First-principles data

We ran GGA-PBEsol on Fe₇Ni in #187 (-3% axial strain along [0001] at fixed cross-section) and found that its near-Fermi-level density of states (DOS, window half-width ≈ 0.2 eV) is 1.231 states/eV per atom, its degree of spin polarisation around EF is -5.06 %, its maximum site-projected spin moment is 0.505 μ_B, its elastic strain energy is 15.46 meV/atom and its tension-positive uniaxial stress is -17.14 GPa.
When FeGa₂Te₄ in #111 is calculated with PET-OMat-S (machine-learned potential), the average volume per atom is 31.1 Å3/atom.
When ordered In₀.₅Al₀.₅Sb in #115 ([001] axis strained uniaxially by +1.6%) is calculated with r²SCAN, the average volume per atom is 32.4 Å3/atom.
When Li₂NaO₃ in #38 is calculated with MACE-MPA-0 (machine-learned potential), the lowest optical phonon frequency at Γ (imaginary shown as negative) is 101.6 cm^-1.
We ran PET-MAD-S 1.6+D3(BJ) (machine-learned potential) on dicalcium stannate in #55 (-1.5% axial strain along [001] at fixed cross-section) and found that its lowest optical phonon frequency at Γ (imaginary shown as negative) is 107.0 cm^-1.
We ran DFT-LDA on ordered Hf₀.₂₅Ti₀.₇₅O₂ in #21 (+2.4% axial strain along [010] at fixed cross-section) and found that its calculated band-gap energy is 2.31 eV.
We ran GGA-PBEsol on lithium gallium sulfide in #164 (under biaxial strain of +1.5% in the (0001) plane) and found that its a-axis length is 3.568 Å, its lattice parameter c is 5.987 Å, its density is 3.542 g cm⁻³, its mean nearest-neighbour distance is 2.511 Å, its shortest S nearest-neighbour distance is 2.473 Å and its largest S–ligand distance in the first coordination shell is 2.623 Å. Experiment gives unstrained LiGaS2 (Pna21) a density of 2.94 g/cm³ (calculated X-ray density).
We ran PET-OMat-S (machine-learned potential) on Al3AsSb2 in I-4m2 and found that its average volume per atom is 27.9 Å3/atom.
We ran rVV10 on O₂PbSn in #36 (at a pressure of 1.5 GPa) and found that its a-axis length is 4.826 Å, its lattice parameter b is 5.171 Å, its lattice parameter c is 11.60 Å, its density is 8.215 g cm⁻³, its mean nearest-neighbour distance is 2.191 Å and its shortest O nearest-neighbour distance is 2.127 Å.
When a 2D sheet of ordered GaTe₀.₅Se₀.₅ is calculated with DFT-LDA (remark: doubtful), the valence band maximum below the vacuum level is 5.64 eV.
When Ag₃Ni₂ in #164 is calculated with PET-OMat-S (machine-learned potential), the formation energy per atom is 0.35 eV atom⁻¹.
We ran r²SCAN on niobium(IV) oxide in #205 (constrained to the RuO₂ lattice) and found that its near-Fermi-level density of states (DOS, window half-width ≈ 0.4 eV) is 0.606 states/eV per atom.
When ordered Cd₀.₅Zn₀.₅Te in #156 (under biaxial strain of +3% in the (0001) plane) is calculated with r²SCAN, the elastic strain energy is 13.50 meV/atom and the average in-plane stress (σxx + σyy)/2 (tensile > 0) is 2.288 GPa.
When GaO₃Sc in #161 is calculated with optB88-vdW, the calculated Eg (direct) is 4.052 eV.
When tausonite (strontium titanium oxide) is calculated with GGA-PBEsol, the average volume per atom is 11.9 Å3/atom. When it is measured, the volume is 11.85 Å³/atom (diffraction).
When AlAsIn₂Sb₂ in #44 is calculated with PET-OMAD-S (machine-learned potential), the average volume per atom is 30.4 Å3/atom.
When CCr₂NW₄ in #164 is calculated with optB88-vdW (remark: doubtful: it includes the strain energy of another functional's geometry), the formation energy per atom is 0.16 eV atom⁻¹.
We ran r²SCAN+rVV10 on Al₂C₂Hf₃Ti in #164 (P-3m1 site ordering, fraction of unlike pairs = 0%) (remark: doubtful: it includes the strain energy of another functional's geometry) and found that its ΔE vs. P3m1 order is 1.362 meV/atom.
We ran HSE06@PBE on orthorhombic magnesium silicon nitride ([100] axis strained uniaxially by +2%) and found that its calculated band-gap energy is 5.23 eV. Measurements on unstrained MgSiN2 (Pna21) find a band gap of 5.6 eV (X-ray emission and absorption).
We ran GGA-PBEsol on zinc tungsten oxide in #13 (under biaxial strain of +1% in the (001) plane) and found that its calculated Eg (direct) is 2.807 eV.
We ran HSE on PtPdSe2S2 in P21/c (+1.6% biaxial strain in the (001) plane) and found that its calculated band-gap energy is 1.24 eV.
We ran PBE+D3(BJ) on ordered Na₀.₅Li₀.₅H in #123 (under biaxial strain of -1% in the (001) plane) and found that its average volume per atom is 10.4 Å3/atom.
When Au₃BrCl₂ in #139 is calculated with PET-OMAD-S (machine-learned potential) (remark: doubtful: the cell is unstable against strain in DFT), the elastic stiffness constant C11 is 60.30 GPa, the elastic stiffness constant C12 is 62.97 GPa, the elastic stiffness constant C13 is 72.86 GPa, the elastic stiffness constant C33 is 114.2 GPa and the elastic stiffness constant C44 is -2.17 GPa.
We ran PBE0@PBE on ordered Mo₀.₅W₀.₅S₂ in #187 (under biaxial strain of -1% in the (0001) plane) and found that its calculated Eg (direct) is 3.063 eV. In experiments on unstrained Mo0.5W0.5S2 (alloy, 2H, P63/mmc), the smallest direct gap is 1.94 eV (80 K, reflectance spectroscopy).
We ran r²SCAN on ordered Hf₀.₇₅Ti₀.₂₅O₂ in #25 and found that its reciprocal of the direction-averaged inverse hole effective mass is 1.557 m_e.
We ran MACE-MPA-0 (machine-learned potential) on ordered NiGe₀.₅Si₀.₅ in #26 (under biaxial strain of -1.2% in the (001) plane) and found that its elastic strain energy is 2.136 meV/atom and its average in-plane stress (σxx + σyy)/2 (tensile > 0) is -2.233 GPa.
When tungstic oxide in #113 (under biaxial strain of -1.5% in the (001) plane) is calculated with GGA-PBE, the lattice strain perpendicular to the (001) planes is 2.140 %.
We ran GGA-PBEsol on Ca₂O₆TiZr in #87 and found that its formation energy per atom is -3.28 eV atom⁻¹.
When Cu₃In in #164 is calculated with PW91, the mean Fermi velocity ⟨vF⟩ is 8.583 10⁵ m/s.
When a 2D sheet of SSeW is calculated with GGA-PBE, the in-plane ⟨Y2D⟩ is 128.9 N/m.
We ran PET-OMAD-S (machine-learned potential) on ZrTiSi2 in Pmn21 and found that its formation energy per atom is -0.93 eV atom⁻¹.
When a 2D sheet of gallium monosulfide is calculated with PBE+D3, the calculated band-gap energy is 2.44 eV.